Calculated properties

Task: estimate the Boltzmann equation in the hybrid HSE06 result for Cu₃PSe₃S (Cm, #8).
Answer: κC/(κP + κC) at room temperature (phonon BTE, HSE06) 6.00 %, max-to-min anisotropy ratio of the phonon thermal conductivity at room temperature from HSE06 BTE calculations 1.27, phonon thermal conductivity κph in the direction where it is lowest, from the Boltzmann equation with HSE06 at room temperature 1.82 W/(m·K), HSE06 mean relative line width of the phonon modes at room temperature from the Peierls-Boltzmann equation 5.10 % and orientation-averaged phonon thermal conductivity at room temperature calculated with the HSE06 hybrid functional 2.13 W/(m·K)

Q: What does Boltzmann equation in the hybrid HSE06 give for Gd2HfO5 (Cmcm)?
A: The κC/(κP + κC) at room temperature (phonon BTE, HSE06) is 3.48 % and the HSE06 mean relative line width of the phonon modes at room temperature from the Peierls-Boltzmann equation is 1.83 %.

Q: What does Boltzmann equation in the hybrid HSE06 give for CsLiGa2S2Cl4 (P31)?
A: The κC/(κP + κC) at room temperature (phonon BTE, HSE06) is 53.05 %, the max-to-min anisotropy ratio of the phonon thermal conductivity at room temperature from HSE06 BTE calculations is 1.07, the phonon thermal conductivity κph in the direction where it is lowest, from the Boltzmann equation with HSE06 at room temperature is 0.32 W/(m·K), the HSE06 mean relative line width of the phonon modes at room temperature from the Peierls-Boltzmann equation is 5.92 % and the orientation-averaged phonon thermal conductivity at room temperature calculated with the HSE06 hybrid functional is 0.33 W/(m·K).

Task: estimate the Boltzmann equation in the hybrid HSE06 result for half-Heusler ScNiSb (F-43m).
Answer: κC/(κP + κC) at room temperature (phonon BTE, HSE06) 0.34 %, max-to-min anisotropy ratio of the phonon thermal conductivity at room temperature from HSE06 BTE calculations 1.00, phonon thermal conductivity κph in the direction where it is lowest, from the Boltzmann equation with HSE06 at room temperature 14.43 W/(m·K), HSE06 mean relative line width of the phonon modes at room temperature from the Peierls-Boltzmann equation 0.46 % and orientation-averaged phonon thermal conductivity at room temperature calculated with the HSE06 hybrid functional 14.43 W/(m·K)
In experiments on ScNiSb (F-43m), the thermal conductivity is 8.1 W/(m K) (295 K, measured total).

Q: What does Boltzmann equation in the hybrid HSE06 give for MgZrN₂ (I4₁/amd, #141)?
A: The κC/(κP + κC) at room temperature (phonon BTE, HSE06) is 3.59 %, the max-to-min anisotropy ratio of the phonon thermal conductivity at room temperature from HSE06 BTE calculations is 1.21, the phonon thermal conductivity κph in the direction where it is lowest, from the Boltzmann equation with HSE06 at room temperature is 11.10 W/(m·K), the HSE06 mean relative line width of the phonon modes at room temperature from the Peierls-Boltzmann equation is 1.72 %, the average κL at room temperature (HSE06, BTE) is 12.69 W/(m·K) and the HSE06 mean lattice thermal conductivity κ_lat at room temperature including boundary scattering in 20 nm grains is 4.5 W/(m·K).

Q: What does Boltzmann equation in the hybrid HSE06 give for FeSn₂SbO₈ (Immm, #71)?
A: The κC/(κP + κC) at room temperature (phonon BTE, HSE06) is 1.22 % and the HSE06 mean relative line width of the phonon modes at room temperature from the Peierls-Boltzmann equation is 0.97 %.

Task: estimate the Boltzmann equation in the hybrid HSE06 result for C5A3 (Ca₅Al₆O₁₄).
Answer: κC/(κP + κC) at room temperature (phonon BTE, HSE06) 31.90 % and average frequency-normalised phonon broadening at room temperature at the HSE06 level 2.4 %

Task: estimate the Boltzmann equation in the hybrid HSE06 result for wurtsalt ZnZrN₂.
Answer: κC/(κP + κC) at room temperature (phonon BTE, HSE06) 2.48 %, max-to-min anisotropy ratio of the phonon thermal conductivity at room temperature from HSE06 BTE calculations 1.07, phonon thermal conductivity κph in the direction where it is lowest, from the Boltzmann equation with HSE06 at room temperature 8.87 W/(m·K), HSE06 mean relative line width of the phonon modes at room temperature from the Peierls-Boltzmann equation 2.99 % and orientation-averaged phonon thermal conductivity at room temperature calculated with the HSE06 hybrid functional 9.3 W/(m·K)

Q: What does Boltzmann equation in the hybrid HSE06 give for LiAlSi₇As₂ (C2/m, #12)?
A: The κC/(κP + κC) at room temperature (phonon BTE, HSE06) is 2.38 %, the HSE06 anisotropy ratio (max/min) of the lattice thermal conductivity at room temperature is 6.4, the smallest principal value of the lattice thermal conductivity tensor at room temperature (HSE06) is 3.06 W/(m·K), the average frequency-normalised phonon broadening at room temperature at the HSE06 level is 1.2 % and the average κL at room temperature (HSE06, BTE) is 13.21 W/(m·K).

Task: estimate the Boltzmann equation in the hybrid HSE06 result for Sc4In2O9 (P-3c1).
Answer: κC/(κP + κC) at room temperature (phonon BTE, HSE06) 6.38 %, max-to-min anisotropy ratio of the phonon thermal conductivity at room temperature from HSE06 BTE calculations 1.07, phonon thermal conductivity κph in the direction where it is lowest, from the Boltzmann equation with HSE06 at room temperature 9.04 W/(m·K), HSE06 mean relative line width of the phonon modes at room temperature from the Peierls-Boltzmann equation 1.70 %, average κL at room temperature (HSE06, BTE) 9.26 W/(m·K) and HSE06 mean lattice thermal conductivity κ_lat at room temperature including boundary scattering in 20 nm grains 2.9 W/(m·K)

Q: What does Boltzmann equation in the hybrid HSE06 give for YCu₂O₄ (C2/c, #15)?
A: The κC/(κP + κC) at room temperature (phonon BTE, HSE06) is 2.00 % and the HSE06 mean relative line width of the phonon modes at room temperature from the Peierls-Boltzmann equation is 1.00 %.

Q: What does Boltzmann equation in the hybrid HSE06 give for Sr₆ZrO₈ (Fm3̄m, #225)?
A: The κC/(κP + κC) at room temperature (phonon BTE, HSE06) is 8.18 %, the max-to-min anisotropy ratio of the phonon thermal conductivity at room temperature from HSE06 BTE calculations is 1.00, the phonon thermal conductivity κph in the direction where it is lowest, from the Boltzmann equation with HSE06 at room temperature is 4.46 W/(m·K), the HSE06 mean relative line width of the phonon modes at room temperature from the Peierls-Boltzmann equation is 2.81 % and the orientation-averaged phonon thermal conductivity at room temperature calculated with the HSE06 hybrid functional is 4.46 W/(m·K).

Q: What does Boltzmann equation in the hybrid HSE06 give for GdCuO₂ (I4₁/amd, #141)?
A: The κC/(κP + κC) at room temperature (phonon BTE, HSE06) is 4.42 % and the HSE06 mean relative line width of the phonon modes at room temperature from the Peierls-Boltzmann equation is 2.36 %.

Q: What does Boltzmann equation in the hybrid HSE06 give for Ca₅P₈ (C2/m, #12)?
A: The κC/(κP + κC) at room temperature (phonon BTE, HSE06) is 5.70 %, the max-to-min anisotropy ratio of the phonon thermal conductivity at room temperature from HSE06 BTE calculations is 1.31, the phonon thermal conductivity κph in the direction where it is lowest, from the Boltzmann equation with HSE06 at room temperature is 4.07 W/(m·K), the average frequency-normalised phonon broadening at room temperature at the HSE06 level is 1.6 % and the orientation-averaged phonon thermal conductivity at room temperature calculated with the HSE06 hybrid functional is 4.52 W/(m·K).

Task: estimate the Boltzmann equation in the hybrid HSE06 result for Co3(C2O4)(SeO3)2 (C2/m).
Answer: κC/(κP + κC) at room temperature (phonon BTE, HSE06) 11.16 % and HSE06 mean relative line width of the phonon modes at room temperature from the Peierls-Boltzmann equation 3.69 %

Q: What does Boltzmann equation in the hybrid HSE06 give for CaNiCo₂O₆ (P6₃/m, #176)?
A: The κC/(κP + κC) at room temperature (phonon BTE, HSE06) is 1.00 %, the max-to-min anisotropy ratio of the phonon thermal conductivity at room temperature from HSE06 BTE calculations is 5.54, the phonon thermal conductivity κph in the direction where it is lowest, from the Boltzmann equation with HSE06 at room temperature is 10.24 W/(m·K), the HSE06 mean relative line width of the phonon modes at room temperature from the Peierls-Boltzmann equation is 0.40 % and the orientation-averaged phonon thermal conductivity at room temperature calculated with the HSE06 hybrid functional is 41.2 W/(m·K).